Computed values

PBE0 predicts that InGaAl4N3P3 (Cm) (remark: doubtful: it includes the strain energy of another functional's geometry) has an energy of mixing from Ga2Al4N3P3 and In2Al4N3P3 in the Cm structure of -2.443 meV/atom.

r2SCAN meta-GGA predicts that Y2Se3 (C2/c) has a volume of 28.9 Å³ per atom.

SCAN+rVV10 gives CoNi2Ga (P4/mmm) a density of states within about 0.4 eV of the Fermi level of 0.580 states/eV per atom, a spin polarisation near the Fermi level of -45.57 % and a largest spin moment on one atom of 1.757 μB.

SOGGA11 gives spinel CdIn2O4 (Fd-3m) (+2.4% biaxial strain in the (111) plane) an energy relative to the unstrained cell of 9.629 meV/atom and a mean in-plane stress, positive in tension of 4.659 GPa.

r2SCAN meta-GGA gives TaCoRh (C2/m) ((001) plane strained biaxially by -1.5%, remaining dimensions unchanged) a density of states within about 0.2 eV of the Fermi level of 0.673 states/eV per atom, an energy relative to the unstrained cell of 12.37 meV/atom and a mean in-plane stress, positive in tension of -10.02 GPa.

SCAN+rVV10 predicts that Hf2CN4 (P-3m1) has a volume of 12.0 Å³ per atom.

PBEsol+D3(BJ) predicts that Ga4AsP2Sb (I-4) has a computed band gap of 0.79 eV.

B3LYP predicts that SnB2Se4 (I422) has a computed band gap of 2.77 eV.

DFT (PBEsol) predicts that Ag2HgSiS2Se2 (C2) has a volume of 23.2 Å³ per atom.

HSE06+D3(BJ) predicts that ZrTi2Se6 (P-3m1) (uniaxial strain ε = -3.6% along [1-100]) has a computed band gap of 0.00 eV.

PET-OMat-S+D3(BJ) (machine-learned potential) predicts that InGa5As6 (P3m1) has a volume of 23.9 Å³ per atom.

SevenNet-0+D3(BJ) (machine-learned potential) predicts that Mg2Si (Fm-3m) ((110) in-plane biaxial strain of +2%) has a volume of 21.1 Å³ per atom. As measured, unstrained Mg2Si (Fm-3m) has a volume of 21.34 Å³/atom (diffraction).

DFT (PBEsol) predicts that Mg2Zn2S3Te (Amm2) (at 3 GPa) has a volume of 22.0 Å³ per atom.

SevenNet-l3i5 (machine-learned potential) predicts that SrCuBr4 (I4/mcm) has a lowest optical phonon at the zone centre (negative if imaginary) of 31.48 cm⁻¹.

PBEsol+D3(BJ) predicts that BaMg6Al2 (P4/mmm) has a volume of 23.5 Å³ per atom.

HSE06 hybrid DFT predicts that In2WO6 (P-31m) has a computed band gap of 4.05 eV.

HSE06 hybrid DFT predicts that In3Sn (I4/mmm) (remark: doubtful: it relaxed to a cell whose proportions differ from the given one's by over 8%; without LO-TO splitting) has a highest zone-center phonon frequency of 112 cm⁻¹.

DFT (PBEsol) gives Al4AsSbBi2 (P2/m) (at 1.5 GPa) a density of states within about 0.2 eV of the Fermi level of 0.426 states/eV per atom.

DFT (PBEsol) gives Mg2ZrO4 (Imma) a lowest optical phonon at the zone centre (negative if imaginary) of 93.31 cm⁻¹, a mean electronic relative permittivity of 3.720, a mean lattice thermal conductivity at 300 K of 13.93 W/(m K), a mean lattice thermal conductivity at 300 K with a single isotope of each element of 14.24 W/(m K) and a long-wavelength refractive index (mean over directions) of 1.929.

r2SCAN meta-GGA gives Fe7Al2 (P-3m1) (at 9 GPa) a net magnetic moment of 1.86 μB per atom.

r2SCAN meta-GGA gives Sc2ZrN (Immm) a formation energy of -1.02 eV per atom.

HSE06 hybrid DFT gives TaPdCu (P-6m2) (remark: without LO-TO splitting) a highest zone-center phonon frequency of 248 cm⁻¹.

DFT (PBEsol) gives A-type Y2O3 (P-3m1) ((0001) in-plane biaxial strain of +0.8%) a lowest optical phonon at the zone centre (negative if imaginary) of 140.2 cm⁻¹, a mean electronic relative permittivity of 4.511, a long-wavelength refractive index (mean over directions) of 2.124 and a birefringence (extraordinary less ordinary index) of -0.034. In experiments on unstrained Y2O3 (Ia-3), the electronic permittivity is 3.72 (square of refractive index) and the refractive index is 1.92 (at 589 nm).

DFT (PBEsol) predicts that delafossite CuAlO2 (R-3m) (+2% uniaxial strain along [0001], other dimensions held) has an energy relative to the unstrained cell of 6.594 meV/atom and a uniaxial stress, positive in tension of 10.83 GPa.